Compound; Space group; measured; Method; Mean atomic volume [Å3/atom]
Hf5N2; C2/c, no. 15; -; r²SCAN; 16.5
BaAg2SiTeSe3; Cm; -; r2SCAN+rVV10; 27.1
AgAu2Bi2; P4/mbm; -; r²SCAN; 23.3
ScMnAl; Amm2, no. 38; -; r²SCAN; 17.4
TlOsTaO6; Cm, no. 8; -; r²SCAN; 15.3
Ba2ZnGeN; P2_1/m, no. 11; -; r2SCAN+rVV10; 26.4
LaRh3Bi2; P2_1/m, no. 11; -; r²SCAN; 21.9
Ti6InSn; Pm-3, no. 200; -; r²SCAN; 18.4
Mn3SiN; Cmcm; -; r²SCAN; 11.4
Mg5AuGa4; P4/mmm, no. 123; -; r²SCAN; 18.4
YHg; Pm-3m, no. 221; volume = 24.92 Å³/atom (diffraction); r²SCAN; 25.4
LiLuCu2F8; I422, no. 97; -; r2SCAN+U; 11.4
NaCd2Zn2As3; R-3m, no. 166; -; r²SCAN; 22.8
Y4Rh12Si; Im-3m, no. 229; -; r²SCAN; 16.2
Cs2MgBr3Cl; Immm, no. 71; -; r2SCAN+rVV10; 34.2
CsLiRhF6; P312, no. 149; -; r²SCAN; 17.5
K3AlSb2; Ibam, no. 72; -; r2SCAN+rVV10; 36.9
Li2ZnS2; P3m1, no. 156; -; r²SCAN; 16.5
NbCu3; Pmmn; -; r²SCAN; 13.1
Tl3CeSb2Se6; C2/m, no. 12; -; r2SCAN+rVV10; 29.2
Au4AlSn5; C2/m, no. 12; -; r²SCAN; 24.1
TlFeMo2O8; Pnma, no. 62; -; r2SCAN+U; 15.8
ordered AgGe0.5Si0.5S2; Pmn2_1, no. 31; -; r²SCAN; 21.8
PrPd2As2; I4/mmm, no. 139; -; r²SCAN; 19.3